TiGeRuO6 in P42nm by r2SCAN -> mean atomic volume 10.2 A^3/atom
rhombohedral Ga3AlO6 in R3 by r2SCAN -> mean atomic volume 9.3 A^3/atom
Ni2SiO5 in P21/c by r2SCAN+U -> mean atomic volume 9.9 A^3/atom
orthorhombic BaCr2RuO6 in Cmcm by r2SCAN+U -> mean atomic volume 14.2 A^3/atom
tetragonal Li5Ba4B30 in P4/m by PBEsol -> mean atomic volume 9.9 A^3/atom
ScIn3S6 in P21/m by r2SCAN+rVV10 -> mean atomic volume 23.2 A^3/atom
monoclinic Sc2CrMoN5 in P2/m by r2SCAN -> mean atomic volume 10.3 A^3/atom
orthorhombic CsBI4 in Pnma by r2SCAN -> mean atomic volume 43.9 A^3/atom
orthorhombic Na9Ni7Al12O36 in Amm2 by r2SCAN -> mean atomic volume 10.3 A^3/atom
YCoMnO5 in C2/c by r2SCAN+U -> mean atomic volume 11.4 A^3/atom
monoclinic Sc2Ga3N5 in P2/m by r2SCAN -> mean atomic volume 11.5 A^3/atom
monoclinic TiIrO4 in P21/c by r2SCAN -> mean atomic volume 10.5 A^3/atom
KCaCl3F18 in P3 by r2SCAN -> mean atomic volume 15.5 A^3/atom
orthorhombic Li5PS4Cl2 in Amm2 by r2SCAN -> mean atomic volume 18.6 A^3/atom
tetragonal NiPdAs in P4/nmm by r2SCAN -> mean atomic volume 14.1 A^3/atom
orthorhombic YHfSnN3 in Pnma by r2SCAN+rVV10 -> mean atomic volume 15.9 A^3/atom
trigonal BaFe4O7 in P-31c by r2SCAN+U -> mean atomic volume 13.3 A^3/atom; vs expt.: BaFe4O7 (P63/m): volume 13.27 Å³/atom (diffraction)
cubic Cr2ZnGe in P213 by r2SCAN -> mean atomic volume 14.6 A^3/atom
monoclinic Sr3RuSb3 in C2/m by r2SCAN -> mean atomic volume 33.7 A^3/atom
tetragonal RhPd2 in P4/nmm by r2SCAN -> mean atomic volume 14.5 A^3/atom
Nb2Te3 in C2/m, no spin by r2SCAN+rVV10 -> mean atomic volume 25.2 A^3/atom
monoclinic La5Ni2As in P21/c by r2SCAN -> mean atomic volume 27.4 A^3/atom
Al2GeSb2 in P-42m by r2SCAN+rVV10 -> mean atomic volume 27.9 A^3/atom
triclinic LaMg2AsS5 in P-1 by r2SCAN+rVV10 -> mean atomic volume 20.8 A^3/atom